DFT results

compound, space group, method, result, experimental value
tetragonal Li₂O₅SiTi, "P4/nmm, No. 129", r2SCAN shifted to the HSE06 gap, direct absorption onset at α = 1 μm⁻¹ 5.76 eV; calculated absorption onset relative to the band gap 0.51 eV; direct absorption onset at α = 10 μm⁻¹ 6.08 eV; absorption coefficient at 589 nm from direct transitions 0.00 per μm; ideal solar cell efficiency for a 0.5 μm thick absorber with direct absorption only 0.0 %, -
monoclinic CoNiZr₂, "P2₁/m, No. 11", r²SCAN, electronic DOS at the Fermi energy 0.86 per eV per atom, -
triclinic Cd₃Li₂O₁₂Se₄, "P-1, No. 2", r²SCAN, calculated bandgap 4.09 eV, "band gap 4.88 eV (powder, UV-vis diffuse reflectance)"
tetragonal CuNaO₂Rb₄Se, "P4/mmm, No. 123", r2SCAN + SOC, spin-splitting energy ΔE (VB) 0.00 meV; valence-band spin-splitting constant 0.00 eV Å; conduction band spin-splitting energy 0.00 meV; CB spin-splitting coefficient α 0.00 eV Å, -